Calculated properties

crystal & symmetry & system & observed & method & result \\
\hline
Zr6AuAg & Pm-3, cubic & - & - & HSE06 & E_f -0.16 eV atom⁻¹ \\
wurtzite indium monoarsenide & - & - & InAs (F-43m): volume 27.79 Å³/atom (diffraction) & HISS & cell volume per atom 27.9 A^3/atom \\
MoNbW2C2 & Pm & - & - & LDA & near-Fermi-level density of states (DOS, window half-width ≈ 0.2 eV) 0.416 states/eV per atom \\
InGa2PAs2 & I-4m2, tetragonal & - & - & r2SCANh & calculated band gap 1.38 eV \\
CaLaPdZn2 & Imm2, orthorhombic & +1.2% biaxial strain parallel to (100) & - & SevenNet-l3i5 (machine-learned potential) & cell volume per atom 23.4 A^3/atom \\
Na2TiF6 & P-31m & - & Na2TiF6 (P-3m1): volume 13.93 Å³/atom (diffraction) & SCAN & cell volume per atom 12.7 A^3/atom \\
Ca2CdO3 & P-3m1, trigonal & - & - & LAK & cell volume per atom 14.0 A^3/atom \\
Ba2LaSbO6 & R-3 & - & - & GAM & calculated band gap 3.78 eV \\